AgCrSe2 in R3m, biaxial ε∥ = +0.5%, (0001) plane by PBE -> maximum atom-resolved spin moment 2.844 μB, strain energy Es 0.292 meV/atom, average in-plane stress (tensile positive) 0.433 GPa [experiment: unstrained AgCrSe2 (layered R3m, ordered Ag): ordered moment = 2.58 μB (for Cr, 1.5 K, neutron powder diffraction)]
In2GaAs3 in I-4m2, biaxial ε∥ = -0.8%, (001) plane by PBE -> strain energy Es 1.010 meV/atom, average in-plane stress (tensile positive) -0.650 GPa
MoSeTe, sheet, +1% biaxial strain in its plane by LAK -> calculated VBM–CBM gap 1.2 eV
ordered In0.25Al0.75N in Cm by LDA -> calculated lowest direct band-gap energy E_dir 2.487 eV
WSeTe, free-standing 2D crystal by HSE06 -> calculated lowest direct band-gap energy E_dir 1.782 eV
AuHO2, free-standing 2D crystal, uniaxial strain εxx = +0.75%, x ∥ shortest lattice vector by PBE0@PBE -> calculated VBM–CBM gap 3.7 eV
Li8SnO6 in R-3 by rigid-ion Morse (force field) -> V/N 9 Å3/atom [experiment: volume = 8.77 Å³/atom (diffraction)]
FeCo2Ni in Cmmm by MACE-MPA-0 (machine-learned potential) -> formation energy 0.0 eV atom⁻¹